Al5Cu (P-62m, No. 189)
functional: HSE06
cell volume per atom: 15.6 Å^3/atom

Cd3Zn2SSe4 (R3m)
functional: r²SCAN+rVV10+SOC
cell volume per atom: 25.2 Å^3/atom

In2Mg (Cmmm, No. 65)
functional: r²SCAN+D3(BJ)
cell volume per atom: 23.2 Å^3/atom

Sc2GaN3 (Immm), +2.4% biaxial strain in the (001) plane
functional: PBEsol
cell volume per atom: 11.0 Å^3/atom

InAlSb2 (P3m1), +4.5% biaxial strain in the (11-20) plane
functional: PBEsol
cell volume per atom: 33.8 Å^3/atom

CsGeBr3 (Pnma)
functional: r²SCAN+rVV10+SOC
cell volume per atom: 33.3 Å^3/atom

FrK4Br5 (Immm)
functional: r²SCAN
cell volume per atom: 39.6 Å^3/atom

NaRb2AsBr2Cl4 (I4/mmm, No. 139)
functional: PET-MAD-S 1.6 (machine-learned potential)
cell volume per atom: 29.7 Å^3/atom

ScCu3S4 (Cmmm, No. 65)
functional: PBEsol
cell volume per atom: 15.2 Å^3/atom

ordered Ge0.1Sn0.9 (R3m, No. 160), (0001) in-plane biaxial strain of +1.5%
functional: PBEsol
cell volume per atom: 34.4 Å^3/atom

NiAs-type magnesium selenide, (0001) in-plane biaxial strain of +3%
functional: LAK
cell volume per atom: 21.8 Å^3/atom

BiGa2Cs2AsO (Cm, No. 8)
functional: r²SCAN
cell volume per atom: 29.8 Å^3/atom

ordered GaP0.2Sb0.8 (R3m, No. 160)
functional: HSE06
cell volume per atom: 27.2 Å^3/atom

PbIn4P4Se (R3m)
functional: HSE06
cell volume per atom: 28.0 Å^3/atom

wurtzite ZnS (P63mc)
functional: SOGGA11
cell volume per atom: 20.8 Å^3/atom
expt.: volume = 19.81 Å³/atom (diffraction)

Sc2SbAsSe6 (Pm, No. 6)
functional: r²SCAN
cell volume per atom: 26.3 Å^3/atom

Ag5H4F (R-3m, No. 166)
functional: HSE06
cell volume per atom: 11.3 Å^3/atom

Si3CSn2 (Imm2, No. 44), (100) in-plane biaxial strain of -0.75%
functional: PET-OMAD-S (machine-learned potential)
cell volume per atom: 20.2 Å^3/atom

Cs2SrMnI5Br (I4mm)
functional: HSE06
cell volume per atom: 44.6 Å^3/atom

In4TaHf (P4/mmm, No. 123), (001) in-plane biaxial strain of -2%
functional: HISS+SOC
cell volume per atom: 21.4 Å^3/atom

Ni2RuFeY4 (I4/mmm, No. 139), (110) in-plane biaxial strain of -0.75%
functional: r²SCAN
cell volume per atom: 18.9 Å^3/atom

Mg3Te2Cl2 (I213, No. 199)
functional: PBEsol+D3
cell volume per atom: 24.0 Å^3/atom

CoRu2 (P63/mmc, No. 194)
functional: PBEsol
cell volume per atom: 12.4 Å^3/atom

Eu4STe3 (C2/m)
functional: r²SCAN
cell volume per atom: 32.6 Å^3/atom

Cr3N (P6322)
functional: LDA
cell volume per atom: 9.7 Å^3/atom

CuAu-ordered GaAlAs2 (P-4m2), -1.5% biaxial strain in the (100) plane
functional: GFN1-xTB (tight binding)
cell volume per atom: 22.4 Å^3/atom

Au2YGe2 (I4/mmm, No. 139)
functional: r²SCAN
cell volume per atom: 19.8 Å^3/atom

La3H2FCl6 (Cm, No. 8)
functional: rVV10
cell volume per atom: 23.2 Å^3/atom

TiHf (Pmma)
functional: PBEsol
cell volume per atom: 19.2 Å^3/atom

Mg2NbPd3 (P4/mmm)
functional: PBEsol
cell volume per atom: 15.5 Å^3/atom

Ba6NaCd2In3 (Immm), -1% biaxial strain in the (010) plane
functional: PBEsol
cell volume per atom: 36.6 Å^3/atom

C16 CuAl2
functional: OFR2
cell volume per atom: 14.3 Å^3/atom
expt.: volume = 14.96 Å³/atom (diffraction)